First-principles data

compound; symmetry; case; theory; result; experiment
InAlSb2; P-4m2; -2.25% biaxial strain in the (001) plane; MACE-MPA-0 (machine-learned potential); "total energy per atom referenced to zero strain 5.904 meV atom⁻¹; avg. in-plane stress (+ = tension) -1.300 GPa"; -
Ru2PtPd2Ni3; Pmm2; -; PET-OMat-S (machine-learned potential); formation enthalpy 0.17 eV atom⁻¹; -
In2NiCo3; Amm2, orthorhombic; -; PBEsol; formation enthalpy 0.14 eV atom⁻¹; -
alpha-GeS; -; -; optB88-vdW; volume 22.1 Å^3/atom; volume = 20.54 Å³/atom (diffraction)
TiP-type MoC; -; in the MoN lattice; PBEsol; average DOS within approximately ±0.2 eV of the Fermi level 0.323 states/eV per atom; -
PtS2; P-3m1, trigonal; +1.6% uniaxial strain parallel to [1-100]; PBE+D3(BJ); "cell length a 3.618 Å; c lattice constant 4.626 Å; ρ_calc 8.291 g cm⁻³; mean nearest-neighbour (NN) spacing 2.393 Å; shortest Pt–X distance (X in the first shell) 2.393 Å; maximum distance from Pt to its first-shell neighbors 2.405 Å"; "unstrained PtS2 (CdI2 type, P-3m1): a = 3.537 Å; unstrained PtS2 (P-3m1): density = 7.66 g/cm³ (298 K)"
CoNi7Si4; P-3m1; -; PET-OMat-S (machine-learned potential); K_0 207 GPa; -
InSc2YN4; I-4m2, tetragonal; -3% uniaxial strain parallel to [110]; PBE0; theoretical smallest direct gap 2.367 eV; -